Crystal & Space group & Case & Functional & Remark & Result & lab value \\
\hline
LiLaCdAs2 & Pmmm & - & PET-OMat-S (machine-learned potential) & - & shear modulus (Hill average) 27.79 GPa; Young's modulus (Hill average) 71.23 GPa; Poisson's ratio (Hill average) 0.282; longitudinal speed of sound in a polycrystal 3.873 km/s; transverse speed of sound in a polycrystal 2.135 km/s; elastic Debye temperature 251.9 K & - \\
tantalum arsenide & I4$_1$md & - & rev-vdW-DF2 & - & shear modulus (Hill average) 90.42 GPa; Young's modulus (Hill average) 231.7 GPa; elastic constant C11 284.8 GPa; elastic constant C12 153.2 GPa; elastic constant C13 122.3 GPa; elastic constant C33 238.0 GPa & - \\
hafnium silicate & Cmmm & - & GGA-PBEsol & - & shear modulus (Hill average) 134.6 GPa; Young's modulus (Hill average) 343.9 GPa; Poisson's ratio (Hill average) 0.277; longitudinal speed of sound in a polycrystal 7.729 km/s; transverse speed of sound in a polycrystal 4.290 km/s; elastic Debye temperature 655.2 K & HfSiO4 (I41/amd): Young's modulus 297 GPa (powder, nanoindentation) \\
Fe2Co3Ni3 & Pmmm & - & EAM (force field) & - & shear modulus (Hill average) 60.39 GPa; Young's modulus (Hill average) 161.0 GPa & - \\
PdNiGe & P3m1 & - & PET-OMat-S (machine-learned potential) & - & shear modulus (Hill average) 19.34 GPa; Young's modulus (Hill average) 54.76 GPa; elastic constant C11 209.2 GPa; elastic constant C12 168.4 GPa; elastic constant C13 111.1 GPa; elastic constant C33 85.90 GPa & - \\
CoNi$_3$Ge$_2$Si$_2$ & Pm & - & PET-OMat-S (machine-learned potential) & - & shear modulus (Hill average) 63.19 GPa; Young's modulus (Hill average) 167.1 GPa & - \\
zincblende indium phosphide & - & - & MACE-MPA-0 (machine-learned potential) & - & shear modulus (Hill average) 28.54 GPa; Young's modulus (Hill average) 75.22 GPa; elastic constant C11 92.91 GPa; elastic constant C12 56.73 GPa; elastic constant C44 38.74 GPa; Poisson's ratio (Hill average) 0.318 & shear modulus 33 GPa, Young's modulus 93.8 GPa (zincblende, isotropic polycrystal average), C11 101 GPa, C12 56.1 GPa (298 K), C44 46 GPa (single crystal, 298 K), Poisson's ratio 0.292 (isotropic average of measured elastic constants) \\
TaRu$_3$ & Pm$\bar{3}$m & - & PET-OMAD-S (machine-learned potential) & - & shear modulus (Hill average) 124.0 GPa; Young's modulus (Hill average) 325.7 GPa; elastic constant C11 399.2 GPa; elastic constant C12 235.7 GPa; elastic constant C44 164.0 GPa; Poisson's ratio (Hill average) 0.313 & - \\
spinel magnesium thioaluminate & - & - & SevenNet-0 (machine-learned potential) & - & shear modulus (Hill average) 32.25 GPa; Young's modulus (Hill average) 85.08 GPa; elastic constant C11 102.2 GPa; elastic constant C12 66.39 GPa; elastic constant C44 47.77 GPa & - \\
ScTaC2 & Imma & - & PET-OMAD-S (machine-learned potential) & - & shear modulus (Hill average) 172.0 GPa; Young's modulus (Hill average) 414.3 GPa; highest zone-centre vibration of the computed cell 705.5 cm⁻¹; energy relative to the R-3m order 23.37 meV/atom & - \\
GaAlPSb & Pmm2 & - & GGA-PBEsol & - & shear modulus (Hill average) 37.24 GPa; Young's modulus (Hill average) 94.06 GPa; Poisson's ratio (Hill average) 0.263; Vickers hardness (empirical estimate) 5.624 GPa; longitudinal speed of sound in a polycrystal 5.210 km/s & - \\
Cs$_3$ClBr$_2$ & P$\bar{6}$m2 & - & GGA-PBE & - & shear modulus (Hill average) 4.92 GPa; Young's modulus (Hill average) 12.79 GPa; elastic constant C11 15.17 GPa; elastic constant C12 8.28 GPa; elastic constant C13 6.86 GPa & - \\
Cu$_7$Zn & P2/m & - & PET-OMAD-S (machine-learned potential) & - & shear modulus (Hill average) 50.53 GPa; Young's modulus (Hill average) 135.8 GPa & - \\
fcc ruthenium & - & - & GFN1-xTB (tight binding) & - & shear modulus (Hill average) 149.2 GPa; Young's modulus (Hill average) 363.2 GPa; elastic constant C11 343.0 GPa; elastic constant C12 149.2 GPa; elastic constant C44 199.4 GPa; Poisson's ratio (Hill average) 0.217 & Ru (P63/mmc): shear modulus 175 GPa (298 K), Young's modulus 414 GPa (static); Ru (hcp, P63/mmc): Poisson's ratio 0.25 \\
ordered Si$_{0.5}$Ge$_{0.5}$ & Imm2 & - & DFT-LDA & - & shear modulus (Hill average) 61.95 GPa; Young's modulus (Hill average) 149.7 GPa; Poisson's ratio (Hill average) 0.208; Vickers hardness (empirical estimate) 9.354 GPa; longitudinal speed of sound in a polycrystal 6.436 km/s & - \\
WZrSe$_4$ & P$\bar{6}$m2 & - & optB88-vdW & - & shear modulus (Hill average) 20.06 GPa; Young's modulus (Hill average) 52.02 GPa; elastic constant C11 131.4 GPa; elastic constant C12 53.26 GPa; elastic constant C13 10.12 GPa; elastic constant C33 45.10 GPa & - \\
perovskite KMgF3 & Pm-3m & - & r²SCAN & - & shear modulus (Hill average) 53.08 GPa; Young's modulus (Hill average) 130.6 GPa; elastic constant C11 154.2 GPa; elastic constant C12 44.08 GPa; elastic constant C44 51.78 GPa & shear modulus 48.9 GPa (298 K, ultrasonic pulse superposition), C11 138.5 GPa (298 K, ultrasonic pulse superposition), C12 44.1 GPa (298 K, ultrasonic pulse superposition), C44 49.83 GPa \\
Cd$_5$Hg$_3$S$_7$Se & R3m & - & Stillinger-Weber (force field) & - & shear modulus (Hill average) 33.08 GPa; Young's modulus (Hill average) 84.23 GPa; elastic constant C11 109.2 GPa; elastic constant C12 38.99 GPa; elastic constant C13 36.71 GPa; elastic constant C33 114.0 GPa & - \\
In$_2$GaP$_2$Sb & P3m1 & - & PET-OMAD-S (machine-learned potential) & - & shear modulus (Hill average) 22.43 GPa; Young's modulus (Hill average) 59.31 GPa; elastic constant C11 83.12 GPa; elastic constant C12 40.70 GPa; elastic constant C13 35.69 GPa; elastic constant C33 113.7 GPa & - \\
ZnPbPAs & P3m1 & in the ZnSnPAs lattice & GGA-PBEsol & - & shear modulus (Hill average) 23.35 GPa; Young's modulus (Hill average) 62.91 GPa; elastic constant C11 115.1 GPa; elastic constant C12 55.02 GPa; elastic constant C13 35.97 GPa; elastic constant C33 134.1 GPa & - \\
Li$_4$AgBr$_5$ & I4/mmm & - & PET-MAD-S 1.6 (machine-learned potential) & - & shear modulus (Hill average) 16.04 GPa; Young's modulus (Hill average) 41.35 GPa; elastic constant C11 54.86 GPa; elastic constant C12 22.64 GPa; elastic constant C13 21.47 GPa; elastic constant C33 52.74 GPa & - \\
Hf5ZrN6 & C2/m & - & PET-OMAD-S (machine-learned potential) & - & shear modulus (Hill average) 153.0 GPa; Young's modulus (Hill average) 383.9 GPa; Poisson's ratio (Hill average) 0.254; longitudinal speed of sound in a polycrystal 5.996 km/s; transverse speed of sound in a polycrystal 3.441 km/s; elastic Debye temperature 505.1 K & - \\
AgWO3 & Pm-3m & - & PET-MAD-S 1.6 (machine-learned potential) & - & shear modulus (Hill average) 87.63 GPa; Young's modulus (Hill average) 234.7 GPa; elastic constant C11 465.0 GPa; elastic constant C12 132.6 GPa; elastic constant C44 55.39 GPa; Poisson's ratio (Hill average) 0.339 & - \\
simple cubic germanium & - & - & GFN1-xTB (tight binding) & - & shear modulus (Hill average) 28.09 GPa; Young's modulus (Hill average) 76.89 GPa; elastic constant C11 145.3 GPa; elastic constant C12 73.42 GPa; elastic constant C44 23.81 GPa; Poisson's ratio (Hill average) 0.368 & Ge (Fd-3m): shear modulus 54.8 GPa, Young's modulus 131.6 GPa (isotropic aggregate from single-crystal data), Poisson's ratio 0.28 \\
Ta & Im-3m & - & PET-OMat-S (machine-learned potential) & - & shear modulus (Hill average) 34.41 GPa; Young's modulus (Hill average) 97.26 GPa; elastic constant C11 226.2 GPa; elastic constant C12 167.9 GPa; elastic constant C44 38.41 GPa; Poisson's ratio (Hill average) 0.413 & shear modulus 68.65 GPa, Young's modulus 186 GPa (wire), C11 262 GPa (bcc), C12 154.5 GPa (bcc, 298 K), C44 82.5 GPa (bcc, 298 K), Poisson's ratio 0.341 (300 K) \\
tungsten & Fm$\bar{3}$m & - & EAM (force field) & doubtful: the cell is unstable against strain in DFT & shear modulus (Hill average) 251.4 GPa; Young's modulus (Hill average) 661.0 GPa; elastic constant C11 700.1 GPa; elastic constant C12 541.2 GPa; elastic constant C44 516.1 GPa; Poisson's ratio (Hill average) 0.315 & W (Im-3m): shear modulus 158 GPa, Poisson's ratio 0.27 (polycrystal, 298 K); W (bcc, Im-3m): Young's modulus 400 GPa \\
rubidium tantalate & Amm2 & - & r²SCAN & doubtful: the cell is unstable against strain in DFT & shear modulus (Hill average) 46.38 GPa; Young's modulus (Hill average) 124.7 GPa; Poisson's ratio (Hill average) 0.344; longitudinal speed of sound in a polycrystal 4.983 km/s; transverse speed of sound in a polycrystal 2.428 km/s; elastic Debye temperature 343.0 K & - \\
Cs$_2$BaTiS$_4$ & P$\bar{3}$m1 & - & PET-OMat-S (machine-learned potential) & - & shear modulus (Hill average) 7.11 GPa; Young's modulus (Hill average) 19.70 GPa; elastic constant C11 34.21 GPa; elastic constant C12 29.63 GPa; elastic constant C13 17.77 GPa; elastic constant C33 59.35 GPa & - \\
Zn$_6$S$_2$Se$_3$Te & Cm & - & PET-OMat-S (machine-learned potential) & - & shear modulus (Hill average) 27.25 GPa; Young's modulus (Hill average) 70.43 GPa & - \\
Co$_4$Cu & Cm & - & MEAM (force field) & - & shear modulus (Hill average) 79.41 GPa; Young's modulus (Hill average) 209.6 GPa; Poisson's ratio (Hill average) 0.320; longitudinal speed of sound in a polycrystal 5.843 km/s; transverse speed of sound in a polycrystal 3.007 km/s; elastic Debye temperature 446.5 K & - \\
ordered Ga$_{0.8}$In$_{0.2}$As & R3m & - & GFN1-xTB (tight binding) & - & shear modulus (Hill average) 26.06 GPa; Young's modulus (Hill average) 68.03 GPa; elastic constant C11 96.40 GPa; elastic constant C12 40.05 GPa; elastic constant C13 35.55 GPa; elastic constant C33 108.7 GPa & - \\
MgCd$_2$SeTe$_2$ & P3m1 & - & PET-MAD-S 1.6 (machine-learned potential) & - & shear modulus (Hill average) 13.30 GPa; Young's modulus (Hill average) 35.87 GPa; elastic constant C11 60.73 GPa; elastic constant C12 29.24 GPa; elastic constant C13 27.65 GPa; elastic constant C33 65.72 GPa & - \\